Calculated properties

| Crystal | Symmetry | Theory | Atomic volume [Å3/atom] | lab value |
|---|---|---|---|---|
| PtNiSi2 | Pmc21, No. 26 | PET-OMat-S (machine-learned potential) | 13.7 | - |
| MoPt2-type VPt2 | Immm | PET-OMAD-S (machine-learned potential) | 14.2 | volume = 14.39 Å³/atom (diffraction) |
| NaScPd2 | P4/mmm | PBE | 19.3 | - |
| BaSrNbTiO6 | P4/nmm, No. 129 | MACE-MPA-0 (machine-learned potential) | 13.4 | - |
| HfTi2C3 | Immm | PBEsol | 10.7 | - |
| Cd3SeTe2 | Imm2 | bond-order (force field) | 31.7 | - |
| Ga2Al3P3As2 | Imm2, No. 44 | PET-MAD-S 1.6 (machine-learned potential) | 21.4 | - |
| PbSnSTe | R3m | PET-OMat-S (machine-learned potential) | 30.0 | - |
| tetragonal CaTiO3 | - | PBEsol | 11.1 | volume = 11.76 Å³/atom (298 K, diffraction) |
| Sc2InAlO6 | R3 | SCAN | 11.0 | - |
| SnCSi22 | Amm2 | GFN1-xTB (tight binding) | 21.1 | - |
| Ga2Te3 | Cc | LDA | 29.4 | - |